First-principles data

Task: estimate the DFT (r2SCAN) result for corundum-type gallium oxide (-1.2% biaxial strain in the (0001) plane).
Answer: volume per atom 9 Å3/atom
When unstrained Ga2O3 (C2/m) is measured, the volume is 10.44 Å³/atom (273 K, diffraction).

Q: What does SevenNet-0+D3(BJ) (machine-learned potential) give for tetragonal ordered HgCl₀.₅I₀.₅ in I4mm (+3% uniaxial strain along [110])?
A: The volume per atom is 32 Å3/atom.

Task: estimate the DFT (PBE) result for trigonal ordered Sn₀.₀₆₂₅Ge₀.₅₆₂₅Si₀.₃₇₅ in P3m1.
Answer: volume per atom 23 Å3/atom

Task: estimate the WC result for cubic calcium zirconate.
Answer: volume per atom 14 Å3/atom
As measured, it has a volume of 12.99 Å³/atom (diffraction).